Simulation summary

rhombohedral InBiSe$_2$ in R3m, no. 160, uniaxial [1-100] strain of +0.5% | r²SCAN+rVV10 | hole conductivity effective mass (directional harmonic mean) 0.258 m₀ | elastic strain energy 0.094 meV/atom | uniaxial stress σ (positive in tension) 0.204 GPa
PbGeTeO6 in P-6c2 | SevenNet-l3i5 (machine-learned potential) | Hill shear modulus 40.38 GPa | E$_{Hill}$ 106.8 GPa | stiffness matrix element C11 206.9 GPa | stiffness matrix element C12 105.5 GPa | stiffness matrix element C13 51.77 GPa | stiffness matrix element C33 125.1 GPa
trigonal In$_4$NP$_2$Sb in P3m1, no. 156, P3m1-type order, 20% pairs of dissimilar atoms | HSE06 | calculated bandgap energy 0.00 eV
Ta2CrFe in P42/mmc | MACE-MPA-0 (machine-learned potential) | bulk elastic modulus 246 GPa
Ni2AuAl5 in P2 | PBEsol | E$_{form}$ -0.32 eV per atom
monoclinic SrPbNb$_4$O$_{12}$ in P2/m, no. 10 | HSE06+BSE | lowest direct exciton binding energy 0.542 eV | real part of the complex refractive index at 589 nm with excitonic effects 2.408
D019 Ti$_3$Al, -1.2% isotropic strain within the (10-10) plane | r²SCAN-L | calculated bandgap energy 0.00 eV; vs experiment: unstrained Ti3Al (P63/mmc): band gap 0 eV (metallic, no gap)
rhombohedral Sc$_4$AuNi$_2$Zn in R-3m, no. 166 | SevenNet-0 (machine-learned potential) | bulk elastic modulus 95 GPa
rhombohedral InBN$_2$ in R3m, no. 160 | PBEsol | hole conductivity effective mass (directional harmonic mean) 0.333 m₀
tetragonal GeSnO$_2$Br$_2$ in P4mm, no. 99 | LDA | E$_{form}$ -1.27 eV per atom
triclinic CoNiPt$_2$ in P-1, no. 2 | PBEsol+DMFT | calculated bandgap energy 0.00 eV
rhombohedral Ga$_7$PAs$_2$Sb$_4$ in R3m, no. 160 | PET-OMAD-S (machine-learned potential) | Hill shear modulus 29.52 GPa | E$_{Hill}$ 75.04 GPa | stiffness matrix element C11 97.87 GPa | stiffness matrix element C12 34.82 GPa | stiffness matrix element C13 28.93 GPa | stiffness matrix element C33 110.5 GPa
Ge3SiC2 in Cm, at 2.5 GPa | r2SCAN | unit cell dimension a 11.36 angstrom | unit-cell parameter b 3.414 angstrom | unit-cell parameter c 4.955 angstrom | ρ$_{calc}$ 5.159 g/cc | average nearest-neighbour interatomic distance 1.854 angstrom | shortest Si–X distance (X in the first shell) 1.906 angstrom
Cd3HgSSe3 in P3m1 | r2SCAN (remark: without LO-TO splitting) | ω$_{max}$(Γ) 268 cm⁻¹
CoPd2Zn in P4mm | HSE06 | magnetization M 0.63 μB/atom
wurtzite MnTe, +1% isotropic strain within the (10-10) plane | SevenNet-0 (machine-learned potential) (remark: not the ground state) | V/N 32.7 Å³ per atom; vs experiment: unstrained MnTe (P63/mmc): volume 26.62 Å³/atom (diffraction)
post-aragonite SrCO$_3$ | HSE06 (remark: doubtful) | electron effective mass m* 1.85 m₀
rhombohedral Ga$_4$Al$_3$As$_7$ in R3, no. 146 | GFN1-xTB (tight binding) | Debye temperature derived from elastic moduli 293.6 K
tetragonal CuAl$_3$P$_2$S$_2$ in P-4m2, no. 115 | PBEsol (remark: doubtful) | total (electronic + ionic) dielectric constant 9.9
MoAu2 in Immm | r2SCAN | density of electronic states g(E) within roughly 0.2 eV on either side of the Fermi level 1.163 states/eV per atom | mean Fermi velocity ⟨v$_F$⟩ 2.873 10⁵ m/s
VCo3 in Pm-3m, +2.4% biaxial strain in the (001) plane, other dimensions held | PET-OMat-S (machine-learned potential) | elastic strain energy 16.66 meV/atom | ⟨σ$_∥$⟩ (tension positive) 9.452 GPa
VNi6Si in P4/mmm | vdW-DF-cx | density of electronic states g(E) within roughly 0.2 eV on either side of the Fermi level 0.771 states/eV per atom
monoclinic AuCuSnTe$_3$ in P2$_1$/m, no. 11, in the unit cell of AgCuSnTe$_3$ | HSE06 | density of electronic states g(E) within roughly 0.4 eV on either side of the Fermi level 0.363 states/eV per atom
monoclinic In$_3$GaAl$_6$As$_6$Sb$_4$ in C2, no. 5, under uniaxial strain of +2% in the [100] direction, other dimensions fixed | PET-OMAD-S (machine-learned potential) | elastic strain energy 2.686 meV/atom | uniaxial stress σ (positive in tension) 1.591 GPa
monoclinic PdCo$_2$AsTe in P2$_1$/m, no. 11 | r2SCAN | first-shell ⟨d⟩ at the Co site 2.575 angstrom
tetragonal Y$_3$MnO in P4/mbm, no. 127 | r2SCAN | magnetization M 0.70 μB/atom
U3O8 in Cmcm | r2SCAN | magnetization M 0.18 μB/atom
rhombohedral Pb$_2$AuO$_2$I in R-3m, no. 166 | MACE-MPA-0 (machine-learned potential) | bulk elastic modulus 50 GPa
Mn5Ga2Ge in I-4m2 | r2SCAN (remark: not the ground state) | E$_{form}$ -0.08 eV per atom
tetragonal YCr$_2$Ga$_2$ in I4/mmm, no. 139 | PBEsol | E$_{form}$ -0.16 eV per atom
C5H5ClIAs in P21/m | r²SCAN+D3(BJ) | shortest I–X distance (X in the first shell) 1.630 angstrom | maximum first-shell bond length around iodine 1.630 angstrom
monoclinic SrMgO$_4$ in C2, no. 5, +1.5% isotropic strain within the (100) plane | WC | hole conductivity effective mass (directional harmonic mean) 1.820 m₀